1. Cd2Ge3O8 in C2/m, -2.4% strain applied along the [100] axis: HSE06 calculated direct band gap 3.685 eV
2. Ac2NaRuSe6 in Fm-3m: MS1 (remark: not the ground state) mean atomic volume 25.5 Å^3/atom
3. Hg3Se4Sn in I-42m: PBEsol mean atomic volume 30.9 Å^3/atom
4. C4H9As7 in P21/m: MS0 (remark: doubtful: it includes the strain energy of another functional's geometry) formation enthalpy 0.24 eV per atom
5. Co2NiO6Ti in R3: r2SCAN lowest q = 0 optical phonon frequency ν_opt (minus sign if imaginary) -246.7 cm-1
6. COV2 in P63/mmc, shear strain of +3.6% between the [0001] and [1-100] directions: HSE06 calculated energy gap 0.00 eV
7. PtSi4Ti3 in Pm, +1.5% strain applied along the [001] axis: r2SCAN longest Si–neighbour distance in the first coordination sphere 2.913 angstrom, avg. transverse strain εT -0.447 %
8. COSe in R3m, at the lattice parameters of COS: PBEsol+D3(BJ) directionally averaged hole effective mass (harmonic mean) 2.385 m_e
9. α-gallia in R-3c, shear strain of +4.5% between the [11-20] and [1-100] directions: PBEsol threshold energy for strong absorption (10 per micrometer) 4.151 eV, 589 nm reflectivity 13.53 %, real part of the complex refractive index at 589 nm 2.164, imaginary refractive index (589 nm) 0.000, real part of the complex refractive index at 193 nm 2.653, imaginary refractive index (193 nm) 0.487 [experiment: Ga2O3 (R-3c): refractive index 2.01 (film, 269 nm, at 633 nm, spectroscopic ellipsometry)]
10. PdSi2Zr2 in Immm, uniaxial ε_[010] = +3%, ε⊥ = 0: r2SCAN average DOS within approximately ±0.2 eV of the Fermi level 0.584 states/eV per atom, total energy per atom referenced to zero strain 12.20 meV/atom, uniaxial tensile stress (negative in compression) 7.407 GPa
11. BaGa2In2O7 in R32: HSE06 calculated energy gap 3.20 eV
12. Hf2N2Zr in R3m: r2SCAN average DOS within approximately ±0.2 eV of the Fermi level 0.298 states/eV per atom
13. CaF6Mo in Fm-3m: PET-OMat-S (machine-learned potential) polycrystalline shear modulus in the Voigt-Reuss-Hill approximation 21.82 GPa, E_VRH 57.95 GPa, elastic stiffness constant C11 142.8 GPa, elastic stiffness constant C12 12.70 GPa, elastic stiffness constant C44 8.25 GPa, Poisson's ratio νH in the Hill approximation 0.328
14. MnP2W in P63/mmc: r2SCAN (remark: doubtful) spin polarization ratio near the Fermi energy -34.93 %, polycrystalline shear modulus in the Voigt-Reuss-Hill approximation 119.2 GPa, E_VRH 285.1 GPa, elastic stiffness constant C11 264.2 GPa, elastic stiffness constant C12 61.10 GPa, elastic stiffness constant C13 118.0 GPa
15. NbNiPd in Pmmn: WC (remark: doubtful: it includes the strain energy of another functional's geometry) formation enthalpy -0.33 eV per atom
16. BrCl5Tl2V in I4mm: r2SCAN calculated energy gap 0.00 eV
17. C6H6N2OS2 in P21: HSE06+D3(BJ) mean atomic volume 11.3 Å^3/atom [experiment: volume 11.79 Å³/atom (203 K, diffraction)]
18. AuMn2RuSb2 in P-4m2, uniaxial ε_[110] = +3%, ε⊥ = 0: rMS-RPBEl average DOS within approximately ±0.2 eV of the Fermi level 0.600 states/eV per atom, spin polarization ratio near the Fermi energy 12.46 %, maximum local spin moment 4.027 μB, total energy per atom referenced to zero strain 6.764 meV/atom, uniaxial tensile stress (negative in compression) 3.457 GPa
19. CrSbZr in Pnma, +0.8% strain applied along the [010] axis: PBEsol+DMFT largest persistent d-electron local moment in the paramagnet 3.574 μB, largest unscreened (instantaneous) d-shell local moment 3.817 μB
20. CrC in Fm-3m: PBEsol net spin moment 0.40 μB per atom
21. HfSe8SiTiZr in I-4: PBEsol formation enthalpy -0.87 eV per atom
22. C8H6N2O2S4 in P-1, at 6 gigapascals: r2SCAN+D3(BJ) directionally averaged hole effective mass (harmonic mean) 0.366 m_e
23. BiCsInK in R3m: LAK mean atomic volume 47.4 Å^3/atom
24. AsHgSeTl in R3m: PET-OMAD-S (machine-learned potential) elastic stiffness constant C44 15.86 GPa, Poisson's ratio νH in the Hill approximation 0.334, polycrystalline longitudinal sound velocity 3.035 km/s, transverse elastic wave velocity in the polycrystal 1.517 km/s, Debye temperature from elastic wave velocities 163.7 K
25. AlBi2MnO6 in P4/mmm: r2SCAN average DOS within approximately ±0.2 eV of the Fermi level 0.187 states/eV per atom, spin polarization ratio near the Fermi energy 83.05 %, maximum local spin moment 3.618 μB
26. Cd4SnSTe2Se2 in C2/m, on the lattice of Pb4SnSTe2Se2: N12 calculated energy gap 0.22 eV
27. AcCsSe2 in P63/mmc, at the lattice parameters of CsAcTe2: r2SCAN elastic stiffness constant C33 24.77 GPa, elastic stiffness constant C44 4.91 GPa, Poisson's ratio νH in the Hill approximation 0.181, polycrystalline longitudinal sound velocity 2.313 km/s, transverse elastic wave velocity in the polycrystal 1.444 km/s, Debye temperature from elastic wave velocities 131.6 K
28. delafossite copper indium oxide in R-3m, shear strain of +4.5% between the [1-100] and [11-20] directions: PET-OMat-S (machine-learned potential) total energy per atom referenced to zero strain 4.469 meV/atom, tangential stress 2.204 GPa
29. MnTe4Ti in C2/m, at 8 gigapascals: r2SCAN+rVV10 net spin moment 0.56 μB per atom
30. Ag2AlLaPb in I41/amd: PET-MAD-S 1.6 (machine-learned potential) polycrystalline shear modulus in the Voigt-Reuss-Hill approximation 26.72 GPa, E_VRH 71.52 GPa, frequency of the highest optical mode at Γ in the computed cell 307.2 cm-1, energy relative to the ordered P4/mmm structure -15.08 meV/atom, Poisson's ratio νH in the Hill approximation 0.339, polycrystalline longitudinal sound velocity 3.615 km/s
31. AlCd2CuTe4 in I-42m: PBEsol bulk elastic modulus 49 GPa
32. BaSn2 in P6/mmm: RPA@r2SCAN formation enthalpy -0.55 eV per atom